First-principles data

CrAu5 in Cmmm, [010] axis strained uniaxially by -3.6% | TM | density of states within about 0.2 eV of the Fermi level 0.399 states/eV per atom | spin polarisation near the Fermi level 1.65 % | largest spin moment on one atom 3.685 μB
CO2 in P4_2/mnm, at 1.5 GPa | rVV10 (remark: doubtful) | hole mass (harmonic mean over directions) 2.469 m_e
ScMoN2 in Pmm2 | DFT-r2SCAN | volume 10.7 Å³ per atom
Ni5CuP in P4/mmm | SevenNet-l3i5 (machine-learned potential) | bulk modulus 183 GPa
Fe3PtNi4 in C2/m | DFT-PBEsol | calculated band gap 0.00 eV
AgCuHgGeSe4 in Ama2, [100] axis strained uniaxially by -2.4% | DFT-r2SCAN | volume 25.1 Å³ per atom
ordered Rb0.5K0.5HSO3 in P1, under uniaxial strain of +3% in the [001] direction, other dimensions fixed | DFT-PBEsol (remark: doubtful) | hole mass (harmonic mean over directions) 4.534 m_e
CsFeI3 in P6_3/mmc, magnetic moments reversed on every other (0001) plane | DFT-HSE06 | net moment 0.00 μB per atom
Lu3ScHfN4 in Cm, under +1.5% shear between [010] and [100] | DFT-r2SCAN | density of states within about 0.2 eV of the Fermi level 0.310 states/eV per atom | energy relative to the unstrained cell 1.091 meV/atom | shear stress 1.593 GPa
Cl in P2_1/c | evGW0@r²SCAN | calculated smallest direct gap 5.110 eV
Ba2PtCuSb2 in P-6m2 | DFT-r2SCAN | bulk modulus 56 GPa
FePtNi2 in P4/mmm | EAM (force field) | elastic constant C44 97.80 GPa | Poisson's ratio (Hill average) 0.365 | longitudinal speed of sound in a polycrystal 4.507 km/s | transverse speed of sound in a polycrystal 2.080 km/s | elastic Debye temperature 308.3 K
TaW3SSe7 in P3m1, [11-20] axis strained uniaxially by -0.5% | rev-vdW-DF2 | volume 20.6 Å³ per atom
ordered HfIrCoIn0.5Ga0.5 in P-4m2 | WC | density of states within about 0.2 eV of the Fermi level 0.342 states/eV per atom | spin polarisation near the Fermi level 74.06 % | largest spin moment on one atom 0.978 μB
B3N2As in Fmm2, on the lattice of B3N2P | SOGGA | calculated band gap 0.00 eV
SrMgO4 in C2 | HLE17 | hole mass (harmonic mean over directions) 2.194 m_e
AgGaS2 in P3m1, +3% uniaxial strain along [11-20], other dimensions held | DFT (LDA) (remark: doubtful: the cells may differ in a second way, such as a distortion that only some of them made, so their differences needn't come from the stated change) | mean electron mass 0.29 electron masses
Ba4SbTe2I in Cmme | PBEsol+D3(BJ) (remark: doubtful: it includes the strain energy of another functional's geometry) | energy of formation -1.61 eV per atom
SnGe3 in R3m, at 0.5 GPa | DFT-r2SCAN | lattice constant a 4.168 Å | lattice constant c 40.87 Å | density 5.454 g/cm³ | mean distance to the nearest neighbour 2.514 Å | shortest distance from Sn to its first shell of neighbours 2.588 Å | longest distance from Sn to its first shell of neighbours 2.647 Å
ZrC12 in Fm-3m | DFT-PBEsol | density of states within about 0.4 eV of the Fermi level 0.455 states/eV per atom
LiIrSn2O6 in R3 | DFT-r2SCAN | energy of formation -1.56 eV per atom
MgCoO2 in P4/mmm | DFT-r2SCAN (remark: not the ground state) | density of states within about 0.4 eV of the Fermi level 0.463 states/eV per atom | spin polarisation near the Fermi level -55.95 % | largest spin moment on one atom 2.558 μB
In3Al2BSb6 in P3m1 | MACE-MPA-0 (machine-learned potential) | energy of formation 0.07 eV per atom
C5H9F4Hg2NO2 in P1 | GAM | mean electron mass 1.29 electron masses
SrN6 in P2_1/m, using the BaN6 cell parameters | DFT-PBEsol | mean distance to the nearest neighbour 1.415 Å | mean distance from the Sr site to its 9 nearest neighbours 2.870 Å
Ca6In2O in Fm-3m, +2% biaxial strain in the (110) plane | DFT-PBEsol | volume 27.4 Å³ per atom
trigonal YOF | GW (G₀W₀@PBE) | calculated smallest direct gap 6.932 eV [measured: band gap 7.2 eV (powder)]
Li2CdPbO4 in P2/m | DFT-HSE06 | calculated smallest direct gap 2.174 eV
Na2Nb2Se3S in P3m1 | DFT-HSE06 | calculated band gap 0.99 eV
Ca3In3Si2TaO14 in P321 | DFT-PBEsol | mean electron mass 0.48 electron masses
LiFeSn2O6 in R3, 120-degree spiral spin configuration | DFT-HSE06 | largest spin moment on one atom 4.193 μB | energy relative to the parallel start 0.076 meV per Fe atom
Hf3Ti3S2Se10 in Cm | r²SCAN+D3(BJ) | density 6.114 g/cm³ | mean distance to the nearest neighbour 2.526 Å | lattice constant a 13.69 Å | lattice constant b 10.89 Å | lattice constant c 6.284 Å | β of the conventional cell 117.2 °